{"formula": "PbLiP", "sg": "P4_2/mmc", "xc": "PBEsol", "bulk modulus B0 [GPa]": 39}
{"formula": "AlScS2Se", "sg": "P2/m", "xc": "r2SCAN+rVV10", "calculated direct band gap [eV]": 0.246}
{"formula": "InHF2", "sg": "P4/mmm", "case": "(001) plane strained biaxially by +3%", "xc": "PET-OMAD-S (machine-learned potential)", "cell volume per atom [A^3/atom]": 17.3}
{"formula": "ZrSiS", "sg": "P4/nmm", "xc": "PBEsol", "mass density [g/cc]": 5.058, "average nearest-neighbor distance [Å]": 2.589, "lattice parameter a [Å]": 3.522, "unit-cell edge length c [Å]": 8.011, "mean Zr-site bond distance (CN = 9) [Å]": 2.726, "experiment": "density = 4.96 g/cm³ (tetragonal, calculated from X-ray cell), a = 3.546, c = 8.055 Å (tetragonal layered)"}
{"formula": "MnTe2", "sg": "Pa-3", "xc": "MACE-MPA-0 (machine-learned potential)", "cell volume per atom [A^3/atom]": 25.0, "experiment": "volume = 27.89 Å³/atom (diffraction)"}
{"formula": "open-framework Si (Si24)", "xc": "GFN1-xTB (tight binding)", "calculated bandgap energy [eV]": 0.47, "experiment": "band gap = 1.29 eV (powder, optical absorption edge)"}
{"formula": "VTiCN", "sg": "R3m", "xc": "PW91", "cell volume per atom [A^3/atom]": 9.4}
{"formula": "GaCaN", "sg": "P4/nmm", "case": "(001) plane strained biaxially by +0.8%", "xc": "LDA", "average DOS within approximately ±0.2 eV of the Fermi level [states/eV per atom]": 0.142, "strain energy per atom [meV per atom]": 1.093, "⟨σ∥⟩ (tension positive) [GPa]": 1.471}